PET-OMat-S (machine-learned potential) run on LuHfN2 in R-3m finished: V/N = 12.4 A^3/atom
rVV10 run on C10H10I2N2Pd in C2/m (remark: doubtful: the cell isn't fully relaxed) finished: V/N = 12.7 A^3/atom [experiment: volume 13.68 Å³/atom (293 K, diffraction)]
rVV10 run on C8H6Br4 in P-1, at 2 GPa finished: V/N = 12.9 A^3/atom [experiment: C8H6Br4 (P-1) at ambient pressure: volume 14.70 Å³/atom (100 K, diffraction)]
SevenNet-l3i5 (machine-learned potential) run on BaSrCa2Sb2O in I4mm finished: V/N = 29.5 A^3/atom
PET-MAD-S 1.6 (machine-learned potential) run on TiNbMo14 in Cmmm, +3% axial strain in the [001] direction finished: V/N = 16.1 A^3/atom
MACE-MPA-0 (machine-learned potential) run on Ba3Si4 in Immm finished: V/N = 28.5 A^3/atom
hybrid DFT (HSE06) run on MgCdHgS3 in C2221 finished: V/N = 24.7 A^3/atom
hybrid DFT (HSE06) run on ZnMgSe2 in Pmc21 finished: V/N = 24.7 A^3/atom
hybrid DFT (HSE06) run on SrAl2S4 in I422 finished: V/N = 23.6 A^3/atom
DFT (PBEsol) run on CaLa2TiP4 in P2/m finished: V/N = 22.4 A^3/atom
DFT (r2SCAN) run on NbTa2SiC4 in P3m1 finished: V/N = 13.1 A^3/atom
PET-OMAD-S (machine-learned potential) run on InB3PBi3 in Pmm2 finished: V/N = 20.7 A^3/atom
DFT (r2SCAN) run on Ti2Ru4Ni2B in I4/mmm finished: V/N = 12.6 A^3/atom
BEEF-vdW run on Ta6PdPt in Pm-3 finished: V/N = 17.6 A^3/atom
hybrid DFT (HSE06) run on Fe6GaCd in P4/mmm (remark: doubtful: it relaxed to a cell whose proportions differ from the given one's by over 8%) finished: V/N = 13.8 A^3/atom
DFT (PBEsol) run on Mg3Pb4S7 in R-3m, 3 GPa finished: V/N = 21.1 A^3/atom
DFT (PBEsol) run on MgIr2Ge2 in Pmmn finished: V/N = 16.2 A^3/atom
DFT (PBEsol) run on Sr2Fe3O5 in Cmmm, AFM stacking of FM (001) layers finished: V/N = 13.0 A^3/atom
DFT (r2SCAN) run on ordered Sn0.5Ge0.5Se in R-3m finished: V/N = 24.6 A^3/atom
EAM (force field) run on CoPt2Cu2Al in Fmm2, 12 GPa (remark: doubtful: it relaxed to a cell whose proportions differ from the given one's by over 8%) finished: V/N = 12.5 A^3/atom
SevenNet-0 (machine-learned potential) run on TiVSi in P4/nmm finished: V/N = 14.5 A^3/atom
r²SCAN+D3(BJ) run on TaSn2S3Se3 in P3m1 finished: V/N = 23.3 A^3/atom
DFT (r2SCAN) run on Ba2InO4 in I4/mmm finished: V/N = 16.9 A^3/atom
SevenNet-l3i5 (machine-learned potential) run on IrRu6 in R-3m finished: V/N = 14.0 A^3/atom
DFT (PBEsol) run on ordered GaSb0.5As0.5 in Pmn21 finished: V/N = 25.2 A^3/atom
DFT (PBEsol) run on Na2Li2TiS2O2 in C2/m, 4 GPa finished: V/N = 12.8 A^3/atom
DFT (PBEsol) run on ordered Ga2Se0.5Te2.5 in Imm2 finished: V/N = 25.1 A^3/atom
optPBE-vdW run on double perovskite Ba2LuRuO6 finished: V/N = 14.6 A^3/atom [experiment: volume 14.15 Å³/atom (diffraction)]
PET-OMAD-S (machine-learned potential) run on HfNb2Pd15Si3 in Cmmm, -0.8% axial strain in the [010] direction finished: V/N = 15.0 A^3/atom
hybrid DFT (HSE06) run on Mo3Co3Pt2 in Pmm2 (remark: doubtful) finished: V/N = 14.4 A^3/atom
DFT (PBEsol) run on MnPd5Si in P4/mmm, +2.4% equibiaxial strain in (001) finished: V/N = 14.9 A^3/atom
SevenNet-l3i5 (machine-learned potential) run on ordered Ba1.5Ca0.5Ag2SeTeF2 in I4mm, +0.8% equibiaxial strain in (001) finished: V/N = 23.8 A^3/atom